First-principles data

1. TaNbCo2Si2 (space group P-4m2), -1.5% biaxial strain in the (001) plane: r²SCAN (remark: without LO-TO splitting) highest Γ-point phonon frequency 378 cm⁻¹
2. chalcopyrite zinc germanium diarsenide: PBEsol (remark: without LO-TO splitting) highest Γ-point phonon frequency 268 cm⁻¹ [experiment: highest zone-centre phonon 276 cm⁻¹ (room-temperature micro-Raman)]
3. Ru2PtAl3 (space group Cmmm), at 4.5 gigapascals: HSE03 (remark: without LO-TO splitting) highest Γ-point phonon frequency 365 cm⁻¹
4. ZrO2 (space group P42/nmc), +3% shear strain between [100] and [001]: PBEsol (remark: without LO-TO splitting) highest Γ-point phonon frequency 642 cm⁻¹ [experiment: unstrained ZrO2 (tetragonal, P42/nmc): highest zone-centre phonon 648 cm⁻¹ (powder, Raman spectroscopy)]
5. Mn2CoGa (space group F-43m): HSE06 (remark: doubtful; without LO-TO splitting) highest Γ-point phonon frequency 246 cm⁻¹
6. Na2SnGeCl6 (space group R3): r²SCAN (remark: without LO-TO splitting) highest Γ-point phonon frequency 295 cm⁻¹
7. MgCu2SnSe4 (space group I-4), under +1.5% shear between [110] and [001]: SevenNet-0 (machine-learned potential) (remark: without LO-TO splitting) highest Γ-point phonon frequency 256 cm⁻¹
8. lithium indium ditelluride (LiInTe2) (space group P-3m1): PBEsol (remark: without LO-TO splitting) highest Γ-point phonon frequency 250 cm⁻¹
9. CuGaCl4 (space group I-4), -2% biaxial strain in the (001) plane: r²SCAN (remark: without LO-TO splitting) highest Γ-point phonon frequency 356 cm⁻¹
10. Si3Ge2Sn (space group I-4m2), at 2 gigapascals: r²SCAN (remark: without LO-TO splitting) highest Γ-point phonon frequency 473 cm⁻¹
11. BaAg2Ga2 (space group I4/mmm): WC (remark: without LO-TO splitting) highest Γ-point phonon frequency 197 cm⁻¹
12. Sr2BiSbO6 (space group R-3): HISS (remark: without LO-TO splitting) highest Γ-point phonon frequency 741 cm⁻¹